{"formula": "pyrochlore Lu2V2O7", "case": "at 9 GPa", "xc": "PBEsol", "magnetic moment per atom [Bohr magnetons per atom]": 0.18, "lab value": "Lu2V2O7 (pyrochlore, Fd-3m) at ambient pressure: saturation moment per atom 0.169 μB (4.2 K)"}
{"formula": "Cu2ZnCdV2O8", "sg": "No. 12", "xc": "PET-MAD-S 1.6 (machine-learned potential)", "Hill shear modulus [GPa]": 41.81, "isotropic Young's modulus in the Voigt–Reuss–Hill (VRH) scheme [GPa]": 112.8, "Γ-point frequency of the computational cell's topmost phonon branch [cm⁻¹]": 821.2, "νH": 0.348, "polycrystalline P-wave velocity [km s⁻¹]": 5.749, "shear sound speed (polycrystalline) [km s⁻¹]": 2.773}
{"formula": "EuAgSeF", "sg": "No. 129", "case": "+2% uniaxial strain along [110]", "xc": "HSE06", "remark": "doubtful", "computed Eg [eV]": 1.25, "lab value": "unstrained EuAgSeF (P4/nmm): band gap 2.11 eV (powder, diffuse reflectance spectroscopy)"}
{"formula": "BaSr5Se2Te4", "sg": "C2/m", "xc": "PBEsol", "polycrystalline P-wave velocity [km s⁻¹]": 3.706, "shear sound speed (polycrystalline) [km s⁻¹]": 2.148, "Debye temperature ΘD from the average sound velocity [K]": 217.4}
{"formula": "palladium(II) selenite (PdSeO3)", "sg": "No. 11", "case": "-2.4% biaxial strain in the (001) plane, other dimensions held", "xc": "r²SCAN+rVV10", "mean NN distance [Å]": 1.780, "minimum distance from Pd to its nearest neighbors [Å]": 2.003, "distance from Pd to its farthest first-shell neighbor [Å]": 2.019}
{"formula": "Ba2NF", "sg": "No. 166", "xc": "AFQMC", "cohesion energy [eV per atom]": 4.269}
{"formula": "CuGaSiSe4", "sg": "No. 82", "xc": "PBEsol", "Debye temperature ΘD from the average sound velocity [K]": 266.3}
{"formula": "Ca3In2Al", "sg": "P4/mmm", "xc": "BEEF-vdW", "DOS within ~0.2 eV of EF [states/eV per atom]": 0.506}
{"formula": "NaInP2Se3S3", "sg": "No. 1", "case": "on the lattice of NaAlP2Se3S3", "xc": "rVV10", "remark": "without LO-TO splitting", "highest optical phonon frequency at Γ [cm⁻¹]": 534}
{"formula": "tribarium diphosphide (Ba3P2)", "sg": "No. 164", "xc": "PBEsol", "ΔEf [eV per atom]": -1.02, "lab value": "Ba3P2 (phase not stated): formation enthalpy -118 kcal/mol, or -1.023 eV/atom (298 K)"}
{"formula": "HfAu2Zn", "sg": "P4/mmm", "xc": "LDA+SOC", "computed Eg [eV]": 0.00}
{"formula": "TaTi3Mo4", "sg": "Pmmm", "xc": "HSE06", "average volume per atom [Å3/atom]": 15.8}
{"formula": "ordered GeSe0.5Te0.5", "sg": "No. 166", "xc": "r2SCAN", "D_calc [g/cm3]": 6.003, "mean NN distance [Å]": 2.884, "lattice constant a [Å]": 4.102, "unit-cell parameter c [Å]": 40.06, "mean distance d_avg of the 6 nearest atoms from the Ge site [Å]": 2.899}
{"formula": "Sc2AlN3", "sg": "No. 71", "case": "at 5 GPa", "xc": "PBEsol", "lattice constant a [Å]": 3.040, "lattice constant b [Å]": 4.384, "unit-cell parameter c [Å]": 9.095, "D_calc [g/cm3]": 4.354, "mean NN distance [Å]": 2.112, "minimum distance from N to its nearest neighbors [Å]": 2.077}
{"formula": "Sr4GeTeI2", "sg": "No. 10", "case": "+1.5% uniaxial strain along [100]", "xc": "PBEsol+D3(BJ)", "average volume per atom [Å3/atom]": 35.1}
{"formula": "B5N2P2As", "sg": "No. 119", "case": "at 2.5 GPa", "xc": "r2SCAN", "change in cell volume [%]": -1.181}
{"formula": "MoNb2N3", "sg": "P63/mmc", "xc": "LDA", "DOS within ~0.4 eV of EF [states/eV per atom]": 0.358}
{"formula": "Ca2MgSe3", "sg": "No. 164", "xc": "GLLB-SC", "hole effective mass (harmonic mean over directions) [m₀]": 0.516}
{"formula": "titanium monoaluminide (TiAl)", "sg": "No. 187", "xc": "PBEsol+DMFT", "largest long-lived d-shell local moment in the paramagnetic state [Bohr magnetons]": 0.273, "largest instantaneous d-shell moment m_inst [Bohr magnetons]": 1.669, "m*/m_band": 1.223}
{"formula": "MgAg2TiS4", "sg": "No. 82", "xc": "r2SCAN", "low-frequency dielectric constant": 9.7}
{"formula": "Mg3Pb4S7", "sg": "No. 166", "case": "+2.25% uniaxial strain along [0001]", "xc": "rMS-RPBEl", "DOS within ~0.4 eV of EF [states/eV per atom]": 0.045}
{"formula": "CsKBrI", "sg": "No. 160", "case": "+1% uniaxial strain along [0001]", "xc": "PBEsol", "remark": "without LO-TO splitting", "highest optical phonon frequency at Γ [cm⁻¹]": 111}
{"formula": "InGaPSb", "sg": "No. 25", "case": "+3% biaxial strain in the (100) plane", "xc": "r2SCAN", "ΔE vs. the undeformed cell [meV per atom]": 18.16, "average in-plane stress (tensile positive) [GPa]": 3.541}
{"formula": "Mn3Co4Ge", "sg": "I4/mmm", "case": "-0.8% biaxial strain in the (100) plane", "xc": "PBEsol", "average volume per atom [Å3/atom]": 11.1}